When WOI2Br (P42/mnm) is calculated with hybrid DFT (HSE06), the calculated energy band gap is 1.24 eV.

We ran DFT (r2SCAN) on Sc3PbC (Pm-3m) and found that its calculated energy band gap is 0.00 eV.

When CsEr2Cu3S5 (Cmcm) is calculated with HSEsol (remark: 4f levels left out), the calculated energy band gap is 2.45 eV.

We ran DD-r2SCANH with spin-orbit coupling on GaAl3N4 (Pm) and found that its calculated energy band gap is 5.81 eV. Experiment gives Al0.75Ga0.25N (alloy, wurtzite, P63mc) a band gap of 5.25 eV (film, 300 K, deep-UV photoluminescence).

We ran DFT (r2SCAN) on B2 LaAg and found that its calculated energy band gap is 0.00 eV. In the lab, LaAg (Pm-3m) shows a band gap of 0 eV (a metal, no gap).

We ran hybrid DFT (HSE06) on monoclinic holmium(III) oxide (remark: 4f levels left out) and found that its calculated energy band gap is 5.65 eV. When Ho2O3 (Ia-3) is measured, the band gap is 5.42 eV.

We ran hybrid DFT (HSE06) on EuCuTeF (P4/nmm) and found that its calculated energy band gap is 2.24 eV.

When CuMg2AlSe4 (I-4) is calculated with hybrid DFT (HSE06), the calculated energy band gap is 2.75 eV.

When SrPdHg4 (Cmcm) is calculated with DFT (r2SCAN), the calculated energy band gap is 0.00 eV.

We ran DFT (r2SCAN) on ilmenite-type sodium niobium oxide (R-3) and found that its calculated energy band gap is 4.57 eV. Experiment gives NaNbO3 (orthorhombic perovskite, Pbcm) a band gap of 3.45 eV.

When Hg3ZnTe4 (I-42m) is calculated with hybrid DFT (HSE06), the calculated energy band gap is 0.47 eV.

We ran HSEsol on chalcopyrite ZnGeSb2 (I-42d) and found that its calculated energy band gap is 0.61 eV.

When two-layer pseudowollastonite (calcium metasilicate) is calculated with DD-RSH-CAM, the calculated energy band gap is 8.92 eV.

We ran hybrid DFT (HSE06) on Gd3GaO (Pm-3m) and found that its calculated energy band gap is 0.00 eV.

When InGaAsP (R3m) is calculated with hybrid DFT (HSE06), the calculated energy band gap is 1.19 eV.

We ran DD-r2SCANH with spin-orbit coupling on CdGaSbS (R3m) and found that its calculated energy band gap is 0.84 eV.

We ran DFT (r2SCAN) on V7Pt (Im-3m) and found that its calculated energy band gap is 0.00 eV.

We ran HSEsol on Ag2HgSnTeS3 (P1) and found that its calculated energy band gap is 0.90 eV.

When CsSnS3 (P-1) is calculated with DD-r2SCANH with spin-orbit coupling, the calculated energy band gap is 3.75 eV. When it is measured, the band gap is 2.44 eV (triclinic).

When sodium germanate (P212121) is calculated with G0W0 with spin-orbit coupling, the calculated energy band gap is 6.05 eV.

When CaTa2N4 (Ama2) is calculated with r2SCANh, the calculated energy band gap is 2.02 eV.

When LuGaO3 (P63cm) is calculated with DD-RSH-CAM with spin-orbit coupling, the calculated energy band gap is 6.01 eV.

We ran hybrid DFT (HSE06) on RbSeO2F (P21/m) and found that its calculated energy band gap is 4.86 eV.

When ZrV2Al4 (I4/mmm) is calculated with DFT (r2SCAN), the calculated energy band gap is 0.00 eV.

We ran hybrid DFT (HSE06) on monoclinic sodium nickelate and found that its calculated energy band gap is 2.43 eV.

We ran PBE0 on Ba4Hf3O10 (I4/mmm) and found that its calculated energy band gap is 5.94 eV.

When Ba4Ta2O9 (P-3c1) is calculated with hybrid DFT (HSE06), the calculated energy band gap is 5.22 eV.

We ran DD-r2SCANH on Al7BN8 (Cm) and found that its calculated energy band gap is 6.04 eV.

We ran DFT (r2SCAN) on InZr2Te4 (P2/m) and found that its calculated energy band gap is 0.00 eV.

We ran r2SCANh on barium digermanate (Cmce) and found that its calculated energy band gap is 3.78 eV.

When Mg2TeS (R3m) is calculated with DD-RSH-CAM with spin-orbit coupling, the calculated energy band gap is 2.76 eV.

When CaCd4O5 (P-6m2) is calculated with DD-r2SCANH with spin-orbit coupling, the calculated energy band gap is 1.81 eV.